Computed values

monoclinic NbAlO4 (+1.2% uniaxial strain along [100]) was studied in LAK, where its volume per atom equals 12.0 Å³ per atom.
Measurements on VN (B1, Fm-3m) find a Debye temperature of 420 K (calorimetric, computed per mole of metal atoms, not per mole of all atoms, low-temperature specific heat). Measurements on VN (Fm-3m) find a Poisson's ratio of 0.256 (film, VRH average of measured elastic constants). Within r²SCAN, VN (P63/mmc) is found to have a C33 of 827.9 GPa, a C44 of 297.4 GPa, a polycrystalline Poisson's ratio ν (Hill average) of 0.235, a longitudinal acoustic velocity (polycrystalline average) of 10.07 km/s, a polycrystalline transverse sound velocity of 5.926 km/s and a Debye temperature ΘD from the average sound velocity of 953.6 K.